Computed values

DFT-HSE06 gives the Pt<sub>Ta</sub> defect in Ba<sub>2</sub>LaO<sub>6</sub>Ta (No. 148) (1/4 substitution) a computed maximum gap around the Fermi energy of 2.995 eV, a net spin magnetization integrated over the cell of 1 μ_B and a largest on-site spin moment of 0.479 μ_B.

DFT-HSE06 predicts that the Si<sub>B</sub> defect in BBaF<sub>5</sub> (No. 31) (1/4 substitution) has a computed maximum gap around the Fermi energy of 4.735 eV, a computed energy gap between occupied and unoccupied states of 3.169 eV, a net spin magnetization integrated over the cell of 1 μ_B and a largest on-site spin moment of 0.159 μ_B.

mTASK gives W substituting for Si in In2Si2O7 (C2/m) (25% W) a computed maximum gap around the Fermi energy of 3.498 eV and a computed energy gap between occupied and unoccupied states of 0.691 eV.

DFT-HSE06 predicts that Hf substituting for Ca (site 2 of 2) in two-layer pseudowollastonite (CaSiO3) (C2/c) (1 in 6) has a computed maximum gap around the Fermi energy of 5.134 eV, a computed energy gap between occupied and unoccupied states of 0.943 eV and a net spin magnetization integrated over the cell of 2 μ_B.

Measurements on undoped S4TaTl3 (I-43m) find an optical gap of 2.6 eV (optical transmittance edge). mBJ gives the Ti<sub>Ta</sub> defect in S<sub>4</sub>TaTl<sub>3</sub> (No. 217) (1/4 substitution) a computed maximum gap around the Fermi energy of 2.934 eV and a computed energy gap between occupied and unoccupied states of 0.000 eV.

DFT-r2SCAN predicts that BeCd<sub>3</sub>S<sub>4</sub> (No. 215) has a computed maximum gap around the Fermi energy of 2.174 eV and a computed energy gap between occupied and unoccupied states of 2.174 eV.

DFT-HSE06 gives the Hg<sub>Al</sub> defect in ordered Ga<sub>0.5</sub>Al<sub>0.5</sub>P<sub>0.5</sub>As<sub>0.5</sub> (No. 25) (1/8 substitution) a computed maximum gap around the Fermi energy of 1.644 eV and a computed energy gap between occupied and unoccupied states of 0.000 eV.

DFT-r2SCAN gives the neutral Se<sub>Hg</sub> defect in ordered Cd<sub>0.5</sub>Hg<sub>0.5</sub>Se<sub>0.25</sub>Te<sub>0.75</sub> (No. 38) (32-atom simulation cell) a computed maximum gap around the Fermi energy of 0.516 eV and a computed energy gap between occupied and unoccupied states of 0.516 eV.

Experimentally, undoped Ba3SiO (orthorhombic inverse perovskite, Pnma) has a band gap of 0.62 eV (ceramic, 300 K, diffuse reflectance). DFT-HSE06 predicts that a neutral O vacancy in Ba3SiO (Imma) (30-atom cell) has a computed maximum gap around the Fermi energy of 0.336 eV and a computed energy gap between occupied and unoccupied states of 0.000 eV.

CAM-B3LYP gives CsNO<sub>3</sub>Os (No. 62) a computed maximum gap around the Fermi energy of 7.633 eV and a computed energy gap between occupied and unoccupied states of 7.633 eV.

DD-r2SCANH gives GeHgI<sub>6</sub>K<sub>2</sub> (No. 146) (remark: doubtful: the step to a band edge, which was taken from another method's bands, may not hold here) a computed maximum gap around the Fermi energy of 3.968 eV and a computed energy gap between occupied and unoccupied states of 3.968 eV.

DD-r2SCANH predicts that vanadium on the Hf site (site 1 of 2) in Hf<sub>2</sub>O<sub>9</sub>Pb<sub>3</sub>Ti (No. 156) (1/4 substitution) has a computed maximum gap around the Fermi energy of 2.996 eV, a computed energy gap between occupied and unoccupied states of 2.996 eV, a net spin magnetization integrated over the cell of 1 μ_B and a largest on-site spin moment of 1.000 μ_B.

DD-r2SCANH predicts that S substituting for I (site 2 of 2) in InSnI3 (Cmcm) (1 in 18) has a computed maximum gap around the Fermi energy of 1.347 eV, a computed energy gap between occupied and unoccupied states of 1.347 eV, a net spin magnetization integrated over the cell of 1 μ_B and a largest on-site spin moment of 0.320 μ_B.

Experiment gives Lu2Si2O7 (C2/m) an optical gap of 7.15 eV (10 K, exciton peak in synchrotron VUV luminescence excitation). r2SCAN0+SOC gives beta-lutetium pyrosilicate a computed maximum gap around the Fermi energy of 7.563 eV and a computed energy gap between occupied and unoccupied states of 7.563 eV.

DD-r2SCANH predicts that Hg2Zn2OF6 (Fd-3m) has a computed maximum gap around the Fermi energy of 3.925 eV and a computed energy gap between occupied and unoccupied states of 3.925 eV.

evGW0@r2SCAN predicts that Li2ClBr (I-42d) has a computed maximum gap around the Fermi energy of 8.110 eV and a computed energy gap between occupied and unoccupied states of 8.110 eV.